Calculated properties

monoclinic ordered Sn0.5GeSi1.5N4 (space group Pm), +3.6% (001) biaxial strain, out-of-plane dimension fixed by GLLB-SC -> calculated minimum direct energy gap 3.647 eV
rhombohedral MgGeN2 (space group R-3m) by HSE06 hybrid DFT -> calculated minimum direct energy gap 4.245 eV; vs experiment: MgGeN2 (Pna21): band gap = 4.28 eV (film, optical transmittance)
NaAgH2O2 (space group Pma2) by DFT (PBEsol) -> calculated minimum direct energy gap 1.359 eV
trigonal ordered CdSe0.5Te0.5 (space group P3m1) by B3PW91 -> calculated minimum direct energy gap 1.289 eV
orthorhombic PbSnO3 (space group Amm2), uniaxially strained by -3% along [001] by HSE03 -> calculated minimum direct energy gap 3.334 eV; vs experiment: unstrained PbSnO3 (Fd-3m): band gap = 2.8 eV (powder, UV-vis diffuse reflectance)
triclinic H2SeO3 (space group P1) by GLLB-SC -> calculated minimum direct energy gap 7.289 eV
hexagonal Ti3Si3N8 (space group P-6) by HSE03 -> calculated minimum direct energy gap 3.151 eV
1T-HfSe2, +3% (0001) biaxial strain by PBE+D3(BJ) -> calculated minimum direct energy gap 1.171 eV; vs experiment: unstrained HfSe2 (1T, P-3m1): smallest direct gap = 2.02 eV (reflectivity)
tetragonal SnHfO4 (space group P-42_1m), uniaxially strained by +3% along [110] by HSE06@PBE -> calculated minimum direct energy gap 4.248 eV
rhombohedral InAlO3 (space group R-3c) by DFT (PBEsol) -> calculated minimum direct energy gap 2.101 eV
lithium formate monohydrate (LiCH3O3) by PBE+D3 -> calculated minimum direct energy gap 5.363 eV
Hf2ZrGeO8 (space group Pm) by DFT (PBEsol) -> calculated minimum direct energy gap 3.104 eV
orthorhombic Sc2PbS4 (space group Pnma), uniaxially strained by +3% along [001] by HSE06 hybrid DFT -> calculated minimum direct energy gap 2.822 eV
rhombohedral B4N3P (space group R-3m), shear strain of +1.5% between the [1-100] and [11-20] directions by r²SCAN+D3(BJ) -> calculated minimum direct energy gap 3.170 eV
anatase HfO2 by mBJ -> calculated minimum direct energy gap 6.307 eV; vs experiment: HfO2 (phase not stated): smallest direct gap = 5.9 eV
trigonal Cs2PtC2 (space group P-3m1), under uniaxial strain of +4.5% in the [0001] direction, other dimensions fixed by DFT (PBEsol) -> calculated minimum direct energy gap 1.609 eV
orthorhombic Li2HOI (space group Pnma), shear strain of +5.4% between the [100] and [010] directions by DFT (PBE) -> calculated minimum direct energy gap 4.342 eV
monoclinic PdPtI4 (space group Pc) by DFT (PBEsol) -> calculated minimum direct energy gap 0.673 eV
trigonal ordered MoSSe0.5Te0.5 (space group P3m1), -0.5% (0001) biaxial strain by PBE0 -> calculated minimum direct energy gap 2.349 eV
tetragonal YOCl (space group P4/nmm) by HSE06@PBE -> calculated minimum direct energy gap 6.441 eV
tetragonal Sr2ZrPbO6 (space group P4/mmm) by DFT-LDA -> calculated minimum direct energy gap 1.254 eV
orthorhombic ordered Ga0.2Al0.8P (space group Imm2) by DFT (PBE) -> calculated minimum direct energy gap 1.666 eV
tetragonal KAg2PS4 (space group I-42m) by DFT-LDA -> calculated minimum direct energy gap 1.779 eV
AlN (space group F-43m) by r²SCANh -> calculated minimum direct energy gap 5.498 eV; vs experiment: AlN (F-43m): smallest direct gap = 5.93 eV (film, spectroscopic ellipsometry)